First-principles data

We ran HSE06 on trigonal TlPt2Se3 (P-3m1, no. 164) and found that its enthalpy of formation is -0.56 eV/atom. We ran PBE on cubic Cs2ReCl6 (Fm-3m, no. 225) and found that its theoretical density is 3.68 g cm⁻³, its energy relative to competing phases is -112 meV per atom and its E_coh is 3.38 eV/atom. When monoclinic Rb3YF6 (P21/c, no. 14) is calculated with PBEsol, the mean atomic volume is 20.6 Å3/atom. Experiment gives Rb3YF6 (I4/mmm) a volume of 20.16 Å³/atom (diffraction). When cubic SmBi (Fm-3m, no. 225) is calculated with r²SCAN+rVV10, the mean atomic volume is 32.7 Å3/atom. Experimentally, it has a volume of 32.19 Å³/atom (diffraction).